Computed values

DFT (PBEsol) run on RuCoSi2 (P21) finished: density = 7.575 g/cm³, mean distance to the nearest neighbour = 2.322 Å, lattice constant a = 4.557 Å, lattice constant b = 4.558 Å, lattice constant c = 4.564 Å, β of the conventional cell = 90.21 °
TPSS run on tetragonal ordered PbZr₀.₅Hf₀.₅O₃ (#107) (remark: doubtful: it includes the strain energy of another functional's geometry) finished: formation energy = -2.6 eV per atom
HSE06@PBE run on monoclinic ordered W₀.₂₅Mo₀.₇₅Se₀.₇₅S₀.₇₅Te₀.₅ (#6) finished: calculated band gap = 1.1 eV
vdW-DF-cx run on orthorhombic MgGeN2 (Pna21) finished: formation energy = -0.8 eV per atom
DFT (PBEsol) run on monoclinic HfVS₄ (#11) (remark: without LO-TO splitting) finished: highest zone-center phonon = 359 cm⁻¹
DFT (PBEsol) run on orthorhombic MgZnSiO₄ (#74) finished: electron effective mass = 0.33 electron masses
DFT (PBEsol) run on GeSi7 (R3), -1.5% biaxial strain in the (0001) plane finished: lattice constant a = 9.272 Å, lattice constant c = 5.801 Å, density = 3.106 g/cm³, mean distance to the nearest neighbour = 2.346 Å, shortest distance from Ge to its first shell of neighbours = 2.398 Å, longest distance from Ge to its first shell of neighbours = 2.403 Å
MS2 run on orthorhombic ordered Mg₀.₂₅Cd₀.₂₅Zn₀.₅O (#38), +1.2% (001) biaxial strain finished: electron effective mass = 0.18 electron masses
DFT (PBEsol) run on CaF2-type PtGa₂ (remark: without LO-TO splitting) finished: highest zone-center phonon = 162 cm⁻¹
DFT (PBE) run on NbAs (I41md), +2.4% biaxial strain in the (001) plane finished: lowest optical phonon at the zone centre (negative if imaginary) = 139.7 cm⁻¹
r²SCAN+SOC run on cotunnite (PbCl₂) (#62) finished: volume = 27 Å³ per atom; vs measured: volume 25.91 Å³/atom (diffraction)
DFT (PBEsol) run on rhombohedral TiHf₃C₃N (#160), -0.5% (0001) biaxial strain finished: strain normal to the (0001) plane = 0.266 %
PET-OMAD-S (machine-learned potential) run on cubic In₂Sn (#225) (remark: without LO-TO splitting) finished: highest zone-center phonon = 106 cm⁻¹
DFT (PBEsol) run on monoclinic TaVO₅ (#12) (remark: doubtful: the gap is so narrow that the bands may be crossed or inverted) finished: calculated smallest direct gap = 0.080 eV
DFT-LDA run on trigonal ordered Ga₀.₅Al₀.₅As (#156), cell parameters taken from GaAlP₂ finished: hole mass (harmonic mean over directions) = 0.232 m_e
PBE+D3(BJ) run on trigonal ordered Sb₂Se₀.₅S₀.₅ (#164), cell parameters taken from Bi₄SeS (remark: doubtful) finished: density of states within about 0.4 eV of the Fermi level = 0.459 states/eV per atom